First-principles data

perovskite potassium magnesium fluoride in Pm3̄m, at 3 GPa / PET-OMat-S (machine-learned potential) / volume 13 Å³/atom; vs measured: KMgF3 (Pm-3m) at ambient pressure: volume 12.70 Å³/atom (diffraction)
Ag in Fm-3m / GGA-PBE / volume 18 Å³/atom; vs measured: volume 16.87 Å³/atom (diffraction)
CsCl-type SiRu in Pm3̄m / PET-OMat-S (machine-learned potential) / volume 13 Å³/atom
SiTaC2 in R-3m / GGA-PBE / volume 10 Å³/atom
α-GeTe in R3m, at 1 GPa / MACE-MPA-0 (machine-learned potential) / volume 28 Å³/atom; vs measured: GeTe (Fm-3m) at ambient pressure: volume 27.27 Å³/atom (diffraction)
ZrNCl (zirconium nitride chloride) in R3̄m, at 4.5 GPa / PBE+D3(BJ) / volume 16 Å³/atom; vs measured: ZrNCl (R-3m) at ambient pressure: volume 17.29 Å³/atom (diffraction)
hexagonal lanthanum oxide in P3̄m1, at 8 GPa / PET-OMAD-S (machine-learned potential) (remark: doubtful: it relaxed to a cell whose proportions differ from the given one's by over 8%) / volume 15 Å³/atom; vs measured: La2O3 (Ia-3) at ambient pressure: volume 18.62 Å³/atom (diffraction)
B2 LaHg / PET-OMAD-S (machine-learned potential) / volume 28 Å³/atom; vs measured: volume 28.85 Å³/atom (diffraction)
TiTaW2 in P4mm / GGA-PBE / volume 17 Å³/atom
RbYS₂ in R3̄m, +1.6% biaxial strain in the (0001) plane / SevenNet-l3i5 (machine-learned potential) / volume 28 Å³/atom; vs measured: unstrained RbYS2 (R-3m): volume 26.95 Å³/atom (302 K, diffraction)
MgCdS2 in P3m1, +3% uniaxial strain along [0001] / GGA-PBEsol / volume 24 Å³/atom
LiPt7 in Fm-3m / GGA-PBE / volume 15 Å³/atom; vs measured: volume 14.41 Å³/atom (diffraction)
ordered Zn₀.₂₅Hg₀.₇₅S in P4̄3m / GGA-PBEsol / volume 24 Å³/atom
K₂PdBr₄ (potassium tetrabromopalladate(II)) in P4/mmm / rev-vdW-DF2 / volume 33 Å³/atom; vs measured: volume 33.79 Å³/atom (diffraction)
L12 Au₃Pd / PET-MAD-S 1.6 (machine-learned potential) / volume 17 Å³/atom
omega-titanium, at 6 GPa / MEAM (force field) / volume 17 Å³/atom; vs measured: Ti (P63/mmc) at ambient pressure: volume 17.66 Å³/atom (diffraction)